{"formula": "rhombohedral cesium germanium tribromide", "sg": "R3m, rhombohedral", "case": "at the r2SCAN+rVV10 geometry", "xc": "r²SCANh", "computed least direct gap [eV]": 1.64}
{"formula": "Sn3ZnCs2Se8", "sg": "P2_12_12_1, orthorhombic", "xc": "r²SCAN0", "computed least direct gap [eV]": 3.18, "expt.": "band gap = 2.12 eV (orthorhombic)"}
{"formula": "thallium vanadium sulfide", "sg": "I-43m, cubic", "case": "at the r2SCAN+rVV10 geometry", "xc": "PBE0", "computed least direct gap [eV]": 3.43, "expt.": "band gap = 1.8 eV"}
{"formula": "SbSeI", "sg": "Pnma", "case": "on the r2SCAN+rVV10 structure", "xc": "DD-r²SCANH with spin-orbit coupling", "computed least direct gap [eV]": 1.97}
{"formula": "ErVO4", "sg": "I41/amd", "xc": "PBE+D3", "remark": "4f levels left out", "computed least direct gap [eV]": 2.91}
{"formula": "Ba5B3O9F", "sg": "Pnma, orthorhombic", "xc": "DFT-PBEsol", "computed least direct gap [eV]": 4.12, "expt.": "optical gap = 5.42 eV (orthorhombic, Sr5(BO3)3F type, single crystal, 80 K, optical absorption)"}
{"formula": "Zn2MoO4(SeO3)", "sg": "P21", "xc": "DFT-HSE06", "computed least direct gap [eV]": 5.38}
{"formula": "δ-cesium tin iodide", "case": "at the r2SCAN+rVV10 geometry", "xc": "CAM-B3LYP", "computed least direct gap [eV]": 5.28}
{"formula": "Ba5In4Te4S7", "sg": "Imm2", "xc": "B3LYP", "computed least direct gap [eV]": 2.30, "expt.": "band gap = 2.13 eV (optical absorption edge)"}
{"formula": "SnGeS3", "sg": "P2_1/c, monoclinic", "case": "at the r2SCAN+rVV10 geometry", "xc": "mBJ", "computed least direct gap [eV]": 2.12, "expt.": "band gap = 2.23 eV"}
{"formula": "scheelite-type CaMoO4", "sg": "I41/a", "case": "on the r2SCAN structure", "xc": "PBE0", "computed least direct gap [eV]": 5.66, "expt.": "band gap = 3.79 eV (tetragonal scheelite, powder, UV-vis diffuse reflectance)"}
{"formula": "CdI2-type titanium dichloride", "sg": "P-3m1, trigonal", "xc": "PBE0", "computed least direct gap [eV]": 3.69}